Calculated properties

TPSS gives hcp Ir (P63/mmc) an electronic density of states near the Fermi level (within about 0.2 eV) of 1.164 states/eV per atom and a Fermi velocity averaged over the Fermi surface of 5.465 10⁵ m/s.

PBEsol predicts that face-centered cubic copper has a compression modulus of 164 GPa. Experimentally, it has a bulk modulus of 140 GPa (cold-drawn).

PBEsol predicts that NbMo (Pm-3m, No. 221) has an electronic density of states near the Fermi level (within about 0.2 eV) of 0.562 states/eV per atom, a Fermi velocity averaged over the Fermi surface of 8.646 10⁵ m/s, a Hill shear modulus of 89.05 GPa, an E_Hill of 236.8 GPa, a total energy with respect to the P2/m structure of -60.55 meV/atom and a ν (Hill average) of 0.330.

PBE+D3(BJ) gives VS2 (P-3m1) (+3.6% biaxial strain in the (0001) plane, other dimensions held) (remark: without LO-TO splitting) a top zone-centre optical mode of 411 cm^-1. Experiment gives unstrained VS2 (P-3m1) a highest zone-centre phonon of 390 cm⁻¹ (powder, 5 K, far-infrared absorption in a CsI pellet).

PET-OMat-S (machine-learned potential) predicts that FeRu (R-3m, No. 166) (remark: not the ground state) has a θD^el of 434.5 K.

rev-vdW-DF2 predicts that a sheet of CdPbO2 (+1% biaxial strain in its plane) has a harmonic mean of the directional hole effective masses of 0.604 mₑ, a strain energy per atom of 1.147 meV/atom and a mean in-plane 2D stress (positive = tensile) of 0.566 N/m.

PBEsol predicts that lanthanum oxyselenide (P-3m1, No. 164) (+0.5% biaxial strain in the (10-10) plane) has a unit cell dimension c of 7.129 Å, a density of 6.385 g/cc, an average distance from each atom to its closest neighbor of 2.537 Å, a minimum first-shell distance around Se of 3.105 Å, a maximum distance from Se to its first-shell neighbors of 3.114 Å and a perpendicular strain ε⊥ along the (10-10) normal of -0.445 %. When unstrained La2O2Se (hexagonal La2O3 type, P-3m1) is measured, a = 4.07, c = 7.124 Å.

PBEsol predicts that Cu2GaBSe4 (I-4) has a lattice parameter a of 5.383 Å, a unit cell dimension c of 10.44 Å, a density of 5.746 g/cc and an average distance from each atom to its closest neighbor of 2.197 Å.

PBEsol gives TiWAl4 (Amm2) an E_form of -0.21 eV atom⁻¹.

PBE gives a sheet of TiSnS2Se2 (-0.5% biaxial strain in its plane) a workfunction of 5.73 eV.

PET-OMAD-S+D3(BJ) (machine-learned potential) predicts that WMoS4 (P-6m2) (-1% uniaxial strain along [11-20]) has a strain energy per atom of 1.170 meV/atom and a uniaxial normal stress (compression negative) of -2.347 GPa.

PBEsol gives rock-salt AlAs (Fm-3m) an electronic density of states near the Fermi level (within about 0.2 eV) of 0.395 states/eV per atom, a Fermi velocity averaged over the Fermi surface of 7.545 10⁵ m/s and an energy relative to zinc blende of 199.0 meV/atom.

PET-OMAD-S (machine-learned potential) gives NbSiC2 (P3m1, No. 156) a Hill shear modulus of 69.41 GPa, an E_Hill of 186.3 GPa, a c11 of 325.6 GPa, a c12 of 108.0 GPa, a c13 of 136.1 GPa and a c33 of 364.4 GPa.

PBE predicts that CdSnN2 (R3m) (on the lattice of ZnSnN2) has an average distance from each atom to its closest neighbor of 2.025 Å and an average distance from the Cd site to its 4 nearest neighbors of 2.127 Å.

PET-MAD-S 1.6 (machine-learned potential) predicts that CaCd2As2 (P-3m1) has a compression modulus of 52 GPa.

PBEsol predicts that ordered In0.4Ga0.6P0.4As0.6 (Imm2, No. 44) (-1.5% uniaxial strain along [001]) has a harmonic mean of the directional hole effective masses of 0.072 mₑ, a strain energy per atom of 1.187 meV/atom and a uniaxial normal stress (compression negative) of -1.032 GPa.